DFT results

PBE0 predicts that inverse spinel magnesium gallium oxide [#74] has a calculated largest energy gap near the Fermi level of 5.248 eV and a calculated electronic gap between occupied and empty levels of 5.248 eV.

HSE06@PBE gives a neutral oxygen vacancy (site 8 of 8) in Sn3GeO8 [#25] (24-atom cell) a calculated largest energy gap near the Fermi level of 2.169 eV and a calculated electronic gap between occupied and empty levels of 2.169 eV.

PBE+D3 predicts that InGaSeTe [#160] has a calculated largest energy gap near the Fermi level of 0.516 eV and a calculated electronic gap between occupied and empty levels of 0.516 eV.

r2SCAN0 predicts that a neutral sulfur vacancy (site 2 of 2) in SnSSe [#156] (24-atom cell) has a calculated largest energy gap near the Fermi level of 1.745 eV and a calculated electronic gap between occupied and empty levels of 1.745 eV. When SnSSe (alloy, P-3m1) is measured, the band gap is 1.59 eV (nanostructure, diffuse reflectance).

B3LYP predicts that a neutral oxygen vacancy in paratellurite (tellurium(IV) oxide) (24-atom cell) has a calculated largest energy gap near the Fermi level of 2.679 eV and a calculated electronic gap between occupied and empty levels of 2.679 eV. In the lab, undoped TeO2 (P41212) shows a band gap of 3.58 eV (powder, 295 K, diffuse reflectance).

HSE06@PBE predicts that Cd5HgS6 [#6] has a calculated largest energy gap near the Fermi level of 1.687 eV and a calculated electronic gap between occupied and empty levels of 1.687 eV.

SCAN predicts that a bismuth substitutional on germanium in GeSi7 [#38] (1 in 4) has a calculated largest energy gap near the Fermi level of 0.377 eV and a calculated electronic gap between occupied and empty levels of 0.000 eV.

HSE06@PBE gives yttrium monoaluminate [#74] a calculated largest energy gap near the Fermi level of 6.299 eV and a calculated electronic gap between occupied and empty levels of 6.299 eV.